SevenNet-l3i5 (machine-learned potential) run on KNbF6 (P42/mcm) finished: mean atomic volume = 17.9 Å³/atom; vs lab value: KNbF6 (P-4c2): volume = 16.85 Å³/atom (diffraction)
LDA run on wurtzite GaP (P63mc) finished: calculated lowest direct bandgap = 1.298 eV; vs lab value: GaP (P63mc): band gap = 2.19 eV (nanostructure, film, 10 K, photoluminescence excitation)